As measured, Ni3Ge (Pm-3m) has a C11 of 263 GPa (single crystal) and a C12 of 143 GPa (single crystal). With HISS, we obtain for L12 Ni3Ge [Pm-3m, No. 221] a density of states within about 0.2 eV of the Fermi level of 0.361 states/eV per atom, a mean Fermi velocity of 2.032 10⁵ m/s, a shear modulus (Hill average) of 93.98 GPa, a Young's modulus (Hill average) of 247.2 GPa, an elastic constant C11 of 308.8 GPa and an elastic constant C12 of 179.5 GPa.
Calculations on Pb4Se3Te [Pmmm] with HSE12 yield a calculated band gap of 0.7 eV.
Calculations on O8 Si2 Sn1 Zr1 [I-4, No. 82] with rigid-ion Morse (force field) yield a volume of 10 Å³/atom.
Calculations on C1 Mn6 N2 [P-31m, No. 162] with PET-OMat-S (machine-learned potential) yield an energy of formation of -0.3 eV/atom.